V₂Cr₈Fe (space group C2/m); r2SCAN; electronic DOS at the Fermi energy: 0.47 per eV per atom
NbPdSi (space group Pnma); r2SCAN; maximum ρλ over the transport axes: 21.7 ×10⁻¹⁶ Ω m²
CsKVS₃ (space group C2/m); r2SCAN+rVV10 shifted to the HSE06 gap; refractive index along the b axis at 589 nm: 2.06; RI at 589 nm (vibration direction 10° from a): 2.29; principal index of refraction at λ = 589 nm with vibration direction 48° from c: 2.63
CeMg₂Rh₃ (space group P-3m1); r2SCAN; Ce 5d PDOS per atom integrated over occupied states: 2.8; barycentre of the filled part of the Ce 5d band referenced to the Fermi energy: -3.25 eV; Ce 4f PDOS per atom integrated over occupied states: 1.1; barycentre of the filled part of the Ce 4f band referenced to the Fermi energy: -1.89 eV; Rh 4d PDOS per atom integrated over occupied states: 8.5; barycentre of the filled part of the Rh 4d band referenced to the Fermi energy: -2.57 eV
Na₂Pb₂MgO₆ (space group C2/m); r2SCAN; formation energy relative to the convex hull: 41 meV atom⁻¹; atomization energy per atom: 4.00 eV atom⁻¹; ρ: 6.40 g/cm³; E_form (SOC): -1.545 eV atom⁻¹
CaVMoO₆ (space group Cc); r2SCAN+U; computed VBM–CBM gap: 1.2 eV
Pb₂InBr₅ (space group P2₁/c); r2SCAN+rVV10; Pb 6s PDOS per atom integrated over occupied states: 2.0; Pb 6s-band center vs. VBM (occupied states): -6.94 eV; Pb 6p PDOS per atom integrated over occupied states: 1.4; In 5s PDOS per atom integrated over occupied states: 1.9; In 5s-band center vs. VBM (occupied states): -2.14 eV; In 5p PDOS per atom integrated over occupied states: 0.8
La₂Rh₄SnAs₃ (space group P-4m2); r2SCAN; mean Bader atomic volume of lanthanum: 21.0 Å³; mean Bader atomic volume of rhodium: 19.2 Å³; mean Bader atomic volume of tin: 18.5 Å³; mean Bader atomic volume of arsenic: 18.5 Å³
LaCoGe₃ (space group Cmmm); r2SCAN; atomic volume: 19 Å³ per atom [experimental value: LaCoGe3 (I4mm): volume 18.67 Å³/atom (diffraction)]
Y₁₂Co₆Ga (space group Im-3); r2SCAN; Ga-site Vzz: 0.00 ×10²¹ V/m²
Sr₆CaMg (space group I4/mmm); r2SCAN; heat of formation: 0.0 eV atom⁻¹
RhIr₃Ga₄ (space group P4/mmm); r2SCAN; plasma frequency ωp: 4.99 eV; root-mean-square Fermi velocity: 6.35 ×10⁵ m/s; ρ0λ product: 16.1 ×10⁻¹⁶ Ω m²; smallest principal plasma frequency: 4.88 eV; largest principal value of ωp: 5.04 eV; ρ0λ along the best axis: 15.3 ×10⁻¹⁶ Ω m²